Simulation summary

formula & space group & case & theory & remark & result & observed \\
\hline
C6H10N2O4 & Ibam & at 4 GPa & MACE-MPA-0+D3(BJ) (machine-learned potential) & - & cell volume per atom 7.5 Å^3/atom & C6H10N2O4 (Ibam) at ambient pressure: volume 8.17 Å³/atom (293 K, diffraction) \\
LiH4PCO3 & P2_1/c & [010] axis strained uniaxially by -1.2% & r2SCAN+D3(BJ)-ATM & doubtful & orientationally averaged effective hole mass (harmonic average) 4.337 mₑ & - \\
CaMg5As4 & P-3m1 & - & GGA-PBEsol & - & cell volume per atom 22.0 Å^3/atom & - \\
V2MoO8 & Cmm2 & under biaxial strain of +1% in the (010) plane & evGW0@PBEsol & - & calculated minimum vertical band gap 2.922 eV & - \\